DFT results

1. L10 NbIr: DFT (PBE) ΔE_f -0.50 eV per atom
2. Pt2Al3 [P-3m1]: r2SCAN meta-GGA ΔE_f -1.09 eV per atom [measured: formation enthalpy -475 kJ/mol (quoted from the de Boer and Pretorius compilations)]
3. CuAg2Sn [Fm-3m]: PET-MAD-S 1.6 (machine-learned potential) ΔE_f 0.16 eV per atom
4. Ag2Cd [R-3m]: MACE-MPA-0 (machine-learned potential) ΔE_f -0.03 eV per atom
5. TiPdGe [F-43m]: DFT-LDA ΔE_f -0.69 eV per atom
6. MoPd3 [I4/mmm]: DFT (PBEsol) ΔE_f -0.09 eV per atom
7. KO3Br [R3m]: DFT (PBE) (remark: doubtful: it includes the strain energy of another functional's geometry) ΔE_f -0.55 eV per atom [measured: formation enthalpy -360.2 kJ/mol, or -0.7466 eV/atom (298 K)]
8. Ta3NbC2 [P3m1]: RPBE ΔE_f -0.63 eV per atom
9. AlNbC [R3m]: r2SCAN meta-GGA ΔE_f -0.34 eV per atom
10. Hf2VCN2 [P3m1]: DFT (PBEsol) ΔE_f -1.37 eV per atom
11. LaMgBN [P4/nmm]: r2SCAN meta-GGA ΔE_f -0.77 eV per atom
12. zinc-blende AlAs [F-43m]: PET-OMAD-S+D3(BJ) (machine-learned potential) ΔE_f -0.36 eV per atom [measured: formation enthalpy -27.8 kcal/mol (298 K)]
13. TaTiRu2 [P4/mmm]: MACE-MPA-0 (machine-learned potential) ΔE_f -0.56 eV per atom
14. GeSiC2 [P-4m2]: DFT-LDA ΔE_f 0.07 eV per atom
15. AgAl [P3m1]: PET-OMat-S (machine-learned potential) ΔE_f -0.05 eV per atom
16. TiNbC [R3m]: r2SCAN meta-GGA ΔE_f -0.66 eV per atom
17. MgCdBeS3 [P3m1]: PET-OMAD-S (machine-learned potential) ΔE_f -0.95 eV per atom
18. Al3BP4 [P-43m]: DFT (PBEsol) ΔE_f -0.38 eV per atom
19. Ga3BP4 [P-43m]: PET-OMAD-S (machine-learned potential) ΔE_f -0.29 eV per atom
20. WMoN [I41md]: optB88-vdW ΔE_f -0.31 eV per atom
21. ScAlN2 [P3m1]: revTPSS ΔE_f -1.44 eV per atom
22. KBiS2 [R-3m]: DFT (PBEsol) ΔE_f -0.84 eV per atom
23. LiAlGe [I41md]: DFT (PBEsol) ΔE_f -0.03 eV per atom
24. rock salt ZnSe: PBE+D3 ΔE_f -0.44 eV per atom [measured: ZnSe (F-43m): formation enthalpy -163 kJ/mol (298 K)]
25. ScAlP2 [P3m1]: DFT (PBEsol) ΔE_f -0.68 eV per atom
26. Hf2ZrC2N [P3m1]: r2SCAN meta-GGA ΔE_f -1.45 eV per atom
27. InAl3As4 [P-43m]: DFT (PBEsol) ΔE_f -0.37 eV per atom
28. K4CdP2 [R-3m]: PET-MAD-S 1.6 (machine-learned potential) ΔE_f -0.49 eV per atom
29. rock salt LaSb: DFT (PBEsol) ΔE_f -1.26 eV per atom [measured: formation enthalpy -261.1 kJ/mol (300 K, direct-reaction isoperibol calorimetry)]
30. HfTaTi2N4 [I-4m2]: r2SCAN meta-GGA ΔE_f -1.70 eV per atom
31. BeZrSi [P63/mmc]: DFT-LDA ΔE_f -0.81 eV per atom
32. TiRuAgGa [I-4m2]: PET-MAD-S 1.6 (machine-learned potential) ΔE_f -0.24 eV per atom